First-principles data

ThHg2, slab cut parallel to the (11-20) plane, ~7 Å thick, outermost Hg replaced by Cd
functional: r2SCAN+SOC
work function: 4.0 eV

PtNiSi2 (100) surface (Pmn21, no. 31), 7.0 Å slab
functional: r2SCAN
work function: 4.9 eV

TiVC2 (10-10) surface (R-3m, no. 166), 5.2 Å slab
functional: PW91
work function: 4.1 eV

ordered SnSe0.5Te0.5 (11-20) surface (R-3m, no. 166), 6.5 Å slab
functional: r2SCAN
work function: 4.4 eV

fluorite-type CoSi2 (Fm-3m), (111) surface, 6.2 Å film
functional: PBEsol
work function: 5.2 eV
observed: CoSi2 (Fm-3m): work function 4.77 eV (photoemission in ultrahigh vacuum)

tetragonal BaNi2As2 (I4/mmm), (100) surface, 6.2 Å film
functional: PBE
work function: 3.4 eV

AlCu (10-10) surface (R-3m, no. 166), 4.8 Å slab
functional: PBE
work function: 4.4 eV

NiFe (10-10) surface (R-3m, no. 166), 3.6 Å slab
functional: PBE
work function: 4.5 eV

hcp Pt (P63/mmc), (11-20) surface, 8.3 Å film
functional: PW91
work function: 5.3 eV
observed: Pt (fcc, Fm-3m): work function 5.65 eV (polycrystal)

W2MoSi6 (001) surface (C222, no. 21), 19.8 Å slab
functional: PBEsol
work function: 4.3 eV

AlB2-type HfB2 (P6/mmm), (11-20) surface, 6.3 Å film
functional: PBEsol
work function: 4.3 eV
observed: HfB2 (P6/mmm): work function 3.85 eV

SnTaVS6 (P312, no. 149), nanosheet, number of layers: 1
functional: PBE+D3(BJ)
work function: 5.6 eV

Ag3Zn, slab cut parallel to the (111) plane, ~9 Å thick, outermost Ag replaced by Pt
functional: PBEsol
work function: 5.3 eV

MgAu2Al (10-10) surface (P63/mmc, no. 194), 7.6 Å slab
functional: r2SCAN+D3(BJ)-ATM
work function: 4.4 eV

Pt2Mo-type VNi2 (010) surface (Immm, no. 71), 8.9 Å slab
functional: r2SCAN
work function: 4.5 eV

CoCuAl2 (010) surface (Pmc21, no. 26), 10.2 Å slab
functional: PBE
work function: 4.4 eV

L10 TiAl (110) surface, 12.0 Å slab
functional: PBE
work function: 4.1 eV

Ge5SiAsP5, S_P (site 2 of 5) in a sheet, 6.67% S doping
functional: r2SCAN
remark: doubtful
work function: 4.1 eV

W2Mo (I4/mmm), (001) surface, 14.2 Å film
functional: PBEsol
work function: 4.2 eV

Zr4CN (100) surface (Cmmm, no. 65), 7.6 Å slab
functional: optB86b-vdW
work function: 3.6 eV

WGe2 (100) surface (I4/mmm, no. 139), 8.3 Å slab
functional: PBE
work function: 4.7 eV

rock salt HfN (001) surface, 4.5 Å slab
functional: PBE
work function: 3.0 eV
observed: HfN (Fm-3m): work function 3.7 eV

NbMoSe4 (Cm, no. 8), nanosheet, number of layers: 1
functional: PBE
work function: 5.5 eV

Ca2N (11-20) surface (R-3m, no. 166), 5.3 Å slab
functional: r2SCAN
work function: 2.4 eV
observed: Ca2N (R-3m): work function 2.6 eV (photoemission)

PtPdGeSi (100) surface (Pmn21, no. 31), 3.6 Å slab
functional: LDA
work function: 4.9 eV

zinc blende InBi (110) surface, 11.8 Å slab
functional: PBEsol
work function: 4.1 eV

TaWS4 (Cm, no. 8), nanosheet, number of layers: 1
functional: rVV10
work function: 5.9 eV

GaBi (P4/nmm), (001) surface, 9.4 Å film
functional: LDA
work function: 4.6 eV

IrRhZnGe (110) surface (F-43m, no. 216), 6.5 Å slab
functional: PBE
work function: 4.9 eV

PdNiSi (P-62m), (10-10) surface, 5.3 Å film
functional: PBEsol
work function: 4.6 eV

epsilon-Fe (0001) surface, 3.8 Å slab
functional: r2SCAN
remark: doubtful
work function: 5.1 eV
observed: Fe (Im-3m): work function 4.5 eV (approximate value)

hcp Pb (0001) surface, 5.8 Å slab
functional: WC
work function: 3.7 eV
observed: Pb (Fm-3m): work function 4.14 eV (photoelectric)